Simulation summary

At the r2SCAN level, orthorhombic Ag1 Co1 Sb1 Sn1 in Pmn21 shows a near-Fermi-level density of states (DOS, window half-width ≈ 0.2 eV) of 0.394 states/eV per atom, a spin polarisation in the vicinity of the Fermi level of 9.56 % and a largest on-site spin moment of 1.290 μB.
Experiment gives VNi2 (Immm) a = 2.559, b = 3.549, c = 7.641 Å (diffraction, on the paper's own axes). At the r2SCAN level, Pt2Mo-type VNi2 in Immm shows a unit cell dimension a of 2.503 Å, a cell length b of 3.531 Å, a lattice parameter c of 7.537 Å, a ρ of 8.394 g/cc, a ⟨dNN⟩ of 2.494 Å and a minimum first-shell coordination distance d_min of Ni of 2.491 Å.
According to LAK, trigonal Mo1 Sn1 Te4 in P3m1 has a near-Fermi-level density of states (DOS, window half-width ≈ 0.2 eV) of 0.569 states/eV per atom.
At the PBE level, GeCSi2O8 in C2 shows a formation energy of -1.90 eV per atom.
At the PBEsol level, TaNb7N8 in Fmm2 (-3% uniaxial strain along [001]) shows a volume per atom of 10.5 Å³ per atom.
According to PBE, tetragonal B3 Cr5 in I4/mcm (-3.6% [001] uniaxial strain) has an average lateral strain of 0.912 %.
According to rev-vdW-DF2, cubic Nb1 Ti1 in Pm-3m has a near-Fermi-level density of states (DOS, window half-width ≈ 0.4 eV) of 1.743 states/eV per atom.
At the PBEsol level, rhombohedral Al2 As1 Ga2 Sb3 in R3m (-2.25% [0001] uniaxial strain) shows a volume per atom of 26.9 Å³ per atom.
According to WC, PtCoO2 delafossite (6 GPa) (remark: doubtful) has a near-Fermi-level density of states (DOS, window half-width ≈ 0.2 eV) of 0.151 states/eV per atom.
According to PBE, orthorhombic Cd2 Mg1 Te4 Zn1 in Ama2 has a formation energy of -0.55 eV per atom.
According to RPBE, tetragonal O1 V1 in I4/mmm (4 GPa) has a near-Fermi-level density of states (DOS, window half-width ≈ 0.4 eV) of 0.494 states/eV per atom and a largest on-site spin moment of 2.009 μB.
According to RPBE, HgMnS2 in Cm (-1.6% biaxial strain in the (001) plane) has a magnetic moment per atom of 0.00 Bohr magnetons per atom.